DFT results

- H1 Ni1 Ta2 [I4/mcm, #140]: DFT (r2SCAN) bulk modulus B 237 GPa
- B2S2O9 [C2]: r2SCAN+rVV10 bulk modulus B 42 GPa
- gallium niobate [I4$_{1}$md, #109]: DFT (r2SCAN) bulk modulus B 222 GPa
- Mg1 Ni1 Si2 [Cmcm, #63]: DFT (r2SCAN) bulk modulus B 110 GPa
- Cl5 F2 In1 Sc2 [C2/m, #12]: r2SCAN+rVV10 bulk modulus B 27 GPa
- As2 Cd1 Hf1 [P-4m2, #115]: DFT (r2SCAN) bulk modulus B 63 GPa
- Be11 Cu6 Y2 [R-3m, #166]: DFT (PBE) bulk modulus B 113 GPa
- Au1 Cd1 Cs1 S2 [Cmme, #67]: r2SCAN+rVV10 bulk modulus B 26 GPa
- Al1 C4 Mg1 Sc2 [Immm, #71]: DFT (r2SCAN) bulk modulus B 155 GPa
- Li1 Rh3 [Imm2, #44]: DFT (PBE) bulk modulus B 181 GPa
- LiZr2Sb3 [P-4m2]: DFT (r2SCAN) bulk modulus B 81 GPa
- Hf2 N3 Nb2 [R-3m, #166]: DFT (r2SCAN) bulk modulus B 251 GPa
- Ca1 Li1 Pb1 [P-6m2, #187]: DFT (r2SCAN) bulk modulus B 33 GPa
- Sb1 Sm1 Zr1 [I4/mmm, #139]: DFT (r2SCAN) bulk modulus B 80 GPa
- Pb1 Pd2 Sc1 [Fm-3m, #225]: DFT (r2SCAN) bulk modulus B 122 GPa
- As2 Na1 Pt2 Y1 [P6$_{3}$/mmc, #194], no spin: DFT (r2SCAN) bulk modulus B 66 GPa
- Pd4Zn3Al [P4/mmm]: DFT (r2SCAN) bulk modulus B 162 GPa
- ScW3Re2B4 [Pmmm]: DFT (r2SCAN) bulk modulus B 318 GPa
- Al4 C4 Si1 [P6$_{3}$mc, #186]: DFT (PBE) bulk modulus B 168 GPa [expt.: bulk modulus 182 GPa (powder, 295 K, energy-dispersive synchrotron X-ray diffraction to 6 GPa)]
- B12 Cr2 V3 [P6/mmm, #191]: DFT (r2SCAN) bulk modulus B 245 GPa
- B2 Be2 Ta1 Ti1 [P6$_{3}$/mmc, #194]: DFT (r2SCAN) bulk modulus B 217 GPa
- Be1 Ni3 [P4/mmm, #123]: DFT (r2SCAN) bulk modulus B 208 GPa
- O5 P1 V2 [Fddd, #70]: DFT (PBE) bulk modulus B 162 GPa
- Cs2 O7 Pb1 Ta2 [Imm2, #44]: DFT (r2SCAN) bulk modulus B 58 GPa
- B2 Fe1 Mg1 Ni2 [P6$_{2}$, #171], no spin: DFT (r2SCAN) bulk modulus B 210 GPa
- Cs3 F3 S10 W5 [P-1, #2]: r2SCAN+rVV10 bulk modulus B 37 GPa
- Al1 Y3 [Pm-3m, #221]: DFT (r2SCAN) bulk modulus B 49 GPa
- YCuAs2 [P4/nmm]: DFT (r2SCAN) bulk modulus B 95 GPa
- Bi2 La2 O12 Ti3 [Fmm2, #42]: DFT (r2SCAN) bulk modulus B 99 GPa
- tetragonal Nb$_{4}$N$_{3}$: DFT (r2SCAN) bulk modulus B 301 GPa
- Al1 Ni1 Th1 [P-62m, #189]: DFT (r2SCAN) bulk modulus B 109 GPa
- Hg1 Pt1 Y1 [P-62m, #189]: DFT (r2SCAN) bulk modulus B 110 GPa